Computed values

DFT-r2SCAN gives trigonal CoH<sub>6</sub>NaRb<sub>2</sub> (P-3m1) (remark: doubtful) a m<sub>e</sub>* of 1.21 mₑ.
rev-vdW-DF2 gives rhombohedral GaS (R-3m) ((10-10)-plane biaxial strain: +1%) a calculated smallest valence-to-conduction band gap at the same k-point of 1.363 eV. Experimentally, GaS (3-layer polytype, R-3m) has a band gap of 2.55 eV (film, room-temperature photoluminescence).